| crystal | symmetry | system | experiment | method | remark | result |
|---|---|---|---|---|---|---|
| GaAlB$_2$N$_4$ | #38 | -1.6% biaxial strain in the (001) plane | - | OFR2 | - | energy relative to the unstrained cell 6.808 meV/atom; mean in-plane stress, positive in tension -8.005 GPa |
| oxygen difluoride | #141 | at 0.5 GPa | - | r²SCAN+D3(BJ) | - | volume 15.3 Å³/atom |
| manganous oxide | #36 | -3% biaxial strain in the (001) plane | unstrained MnO (Fm-3m): volume = 10.98 Å³/atom (diffraction) | hybrid DFT (HSE06) | - | volume 12.8 Å³/atom |
| MoBr$_6$ | #162 | at 3 GPa | - | PET-MAD-S 1.6+D3(BJ) (machine-learned potential) | without LO-TO splitting | top optical phonon 252 cm-1 |
| LiCaBN$_2$ | #119 | - | - | PET-OMAD-S (machine-learned potential) | - | energy of formation -1.03 eV/atom |
| TiPtAl$_5$ | #123 | - | - | SG4 | - | energy of formation -0.52 eV/atom |
| PtN2 | Pa-3 | +2.4% biaxial strain in the (001) plane | - | DFT (PBEsol) | - | calculated band gap 1.16 eV |
| PtCu2Al3 | Cmmm | - | - | MACE-MPA-0 (machine-learned potential) | without LO-TO splitting | top optical phonon 314 cm-1 |
| MgYPtGe$_2$ | #119 | - | - | PET-OMat-S (machine-learned potential) | - | lowest optical phonon at the zone centre (negative if imaginary) 71.98 cm⁻¹ |
| K$_2$ZnGeCl$_6$ | #146 | - | - | hybrid DFT (HSE06) | - | calculated smallest direct gap 4.907 eV |
| YHf$_2$N$_3$ | #164 | +2% uniaxial strain along [0001] | - | r²SCAN+D3(BJ)-ATM | - | volume 12.5 Å³/atom |
| TaWAl$_2$ | #6 | - | - | EAM (force field) | doubtful: it relaxed to a cell whose proportions differ from the given one's by over 8%; without LO-TO splitting | top optical phonon 281 cm-1 |
| Sb3P | P-1 | - | - | r²SCAN+D3(BJ) | without LO-TO splitting | top optical phonon 303 cm-1 |
| TaTiSi | #139 | on the lattice of ZrTiSi | - | DFT (PBEsol) | - | density of states within about 0.2 eV of the Fermi level 0.675 states/eV per atom; Drude plasma energy (in the basal plane) 4.244 eV; resistivity times mean free path, ρλ (mean over directions) 13.75 10⁻¹⁶ Ω m²; resistivity times mean free path, ρλ (in the basal plane) 11.06 10⁻¹⁶ Ω m²; resistivity times mean free path, ρλ (along c) 26.80 10⁻¹⁶ Ω m² |
| AlB2-type zirconium boride | - | +0.5% biaxial strain in the (10-10) plane | - | DFT-LDA | - | calculated band gap 0.00 eV |
| Hf$_5$Pt$_3$ | #115 | +3% uniaxial strain along [001], other dimensions held | - | DFT (r2SCAN) | - | density of states within about 0.2 eV of the Fermi level 0.683 states/eV per atom; energy relative to the unstrained cell 16.33 meV/atom; uniaxial stress, positive in tension 8.795 GPa |
| GaBP$_2$ | #115 | - | - | HSEsol | - | calculated smallest direct gap 1.401 eV |
| Cs$_6$Au$_4$BrCl | #139 | - | - | DFT (PBEsol) | - | longitudinal speed of sound in a polycrystal 2.049 km/s; transverse speed of sound in a polycrystal 1.167 km/s; elastic Debye temperature 116.7 K |
| LiRuF$_6$ | #149 | - | - | DFT-LDA | doubtful | mean electron mass 5.08 m_e |
| CsKNa$_2$Te$_2$ | #99 | - | - | DFT-LDA | doubtful: it includes the strain energy of another functional's geometry | energy of formation -1.00 eV/atom |
| LiMgLaPd2 | I-4m2 | +0.8% uniaxial strain along [100] | - | r²SCAN+SOC | - | volume 20.5 Å³/atom |
| cobaltous oxide | #36 | - | - | hybrid DFT (HSE06) | doubtful: it relaxed to a cell whose proportions differ from the given one's by over 8% | net moment 0.00 μB/atom |
| RbNaCdSnCl$_6$ | #146 | - | - | DFT (r2SCAN) | - | hole mass (harmonic mean over directions) 1.190 m_e |
| ScTl$_2$InCl$_6$ | #146 | - | - | DFT (PBEsol) | without LO-TO splitting | top optical phonon 269 cm-1 |
| L12 VPt$_3$ | - | +2% uniaxial strain along [111] | - | vdW-DF-cx | doubtful | mean Fermi velocity 2.446 10⁵ m/s |
| NaBaAgSnTe2S2 | C2 | - | - | HISS | - | calculated band gap 2.54 eV |
| CaAu$_2$Sn$_2$ | #11 | on the lattice of BaAu2Sn2 | - | DFT (r2SCAN) | - | mean distance to the nearest neighbour 2.860 Å; mean distance from the Ca site to its 18 nearest neighbours 3.762 Å |
| thortveitite-type scandium digermanate | - | - | - | DFT (r2SCAN) | - | mean distance from Ge to its 4 nearest neighbours 1.747 Å |
| CaYSeS | #160 | +3.6% shear strain between [0001] and [1-100] | - | DFT (r2SCAN) | - | density of states within about 0.2 eV of the Fermi level 0.351 states/eV per atom; mean Fermi velocity 6.235 10⁵ m/s; energy relative to the unstrained cell 5.932 meV/atom; shear stress 2.293 GPa |
| B1 burnt lime | - | +3% shear strain between [110] and [001] | - | DFT (PBEsol) | - | lowest optical phonon at the zone centre (negative if imaginary) 271.8 cm⁻¹ |
| Y$_2$RuSi | #38 | - | - | DFT (PBEsol) | - | volume 21.2 Å³/atom |
| Sc$_2$RuNi | #225 | - | - | WC | - | lowest optical phonon at the zone centre (negative if imaginary) 161.3 cm⁻¹ |